First-principles data

When rutile GeO2 is calculated with HSE03, the calculated smallest valence-to-conduction band gap at the same k-point is 3.147 eV. In the lab, it shows a band gap of 4.68 eV (rutile, 10 K, optical absorption).
When La4MgOS6 (P6_3mc) is calculated with DFT (LDA), the calculated smallest valence-to-conduction band gap at the same k-point is 2.821 eV.
When BaTi2O5 (C2) ((100) plane strained biaxially by -3.6%) is calculated with PBEsol+U, the calculated smallest valence-to-conduction band gap at the same k-point is 2.875 eV.
When GePS3 (Pc) (cell parameters taken from SnPS3) is calculated with vdW-DF2, the calculated smallest valence-to-conduction band gap at the same k-point is 2.343 eV.
We ran DFT (PBEsol) on Cs4Au6S5 (P31m) ((0001) plane strained biaxially by +4.5%) and found that its calculated smallest valence-to-conduction band gap at the same k-point is 2.216 eV.
When rock-salt KI (uniaxial [110] strain of -1%) is calculated with HSE06@PBE, the calculated smallest valence-to-conduction band gap at the same k-point is 4.893 eV. As measured, unstrained KI (Fm-3m) has an optical gap of 5.8 eV (lowest absorption peak).
We ran GW (G0W0 from PBE) on SrBaTi2O6 (P4/mmm) and found that its calculated smallest valence-to-conduction band gap at the same k-point is 3.157 eV. When SrBaTi2O6 (alloy, Pm-3m) is measured, the smallest direct gap is 3.96 eV (film, optical transmittance).
When B3 ZnO is calculated with PBEsol0, the calculated smallest valence-to-conduction band gap at the same k-point is 2.551 eV. As measured, it has a band gap of 3.27 eV (zinc blende).